{"compound": "rhombohedral Li₂SnMoO₆", "space_group": "R3̄, #148", "method": "PBEsol+U", "remark": "without LO-TO splitting", "top zone-centre optical mode [cm^-1]": 823}
{"compound": "trigonal MgCdHgSe₃", "space_group": "P3m1, #156", "method": "DFT-r2SCAN", "effective mass of electrons [m_0]": 0.08}
{"compound": "rock-salt MgSe", "space_group": "Fm-3m", "method": "DFT-r2SCAN", "bulk modulus B0 [GPa]": 67, "experimental value": "bulk modulus 62.8 GPa (powder, energy-dispersive X-ray diffraction under pressure)"}
{"compound": "monoclinic TaSbO₅", "space_group": "P2/m, #10", "method": "DFT-PBE", "remark": "doubtful: it includes the strain energy of another functional's geometry", "heat of formation [eV atom⁻¹]": -1.83}